calciotantite (Ta$_4$CaO$_{11}$), at the r²SCAN equilibrium geometry by r2SCAN0 → calculated least direct gap 6.29 eV; vs experiment: band gap = 4.4 eV (powder)
zincblende AlSb by RPBE → lattice constant a 6.277 Å; vs experiment: a = 6.135 Å (zinc blende)
rocksalt SrSe by vdW-DF3-opt2 (remark: without LO-TO splitting) → top optical phonon 138 cm-1; vs experiment: zone-centre TO phonon = 141 cm⁻¹
K$_2$HgC$_4$N$_4$ in Fd$\bar{3}$m by BEEF-vdW → isotropic shear modulus 2.45 GPa, isotropic Young's modulus 7.00 GPa, isotropic Poisson's ratio 0.429, elastic constant C11 20.6 GPa, elastic constant C12 14.2 GPa, elastic constant C13 14.2 GPa
CsYZnSe3 in Cmcm by revPBE+D3 → volume 29.3 Å³/atom; vs experiment: volume = 29.82 Å³/atom (153 K, diffraction)
Al$_2$Ce in Fd$\bar{3}$m by revPBE → bulk modulus 69 GPa; vs experiment: bulk modulus = 69 GPa
hcp Tm by LAK → elastic constant C33 110 GPa, elastic constant C44 32.8 GPa, elastic constant C66 30.6 GPa; vs experiment: C33 = 81.5 GPa (ultrasonic velocities at room temperature), C44 = 28.2 GPa (ultrasonic velocities at room temperature)
Bi$_4$Pd$_3$Ce$_3$ in I$\bar{4}$3d by revPBE → lattice constant a 10.136 Å; vs experiment: a = 10.052 Å (X-ray diffraction)
C15 Ir$_2$Y by r2SCAN+rVV10 → lattice constant a 7.515 Å; vs experiment: a = 7.526 Å (MgCu2 type (C15))
Mn$_3$B$_4$ in Immm by HSEsol → energy of formation -0.20 eV/atom; vs experiment: formation enthalpy = -236.4 kJ/mol (orthorhombic, 298 K)
Sc2Al in P63/mmc by vdW-DF2 → lattice constant a 4.928 Å, lattice constant c 6.206 Å; vs experiment: a = 4.888, c = 6.166 Å (Ni2In type, powder, X-ray diffraction)
WCl$_4$ in C2/m by PBE → energy of formation -0.88 eV/atom; vs experiment: formation enthalpy = -0.9185 eV/atom (298 K)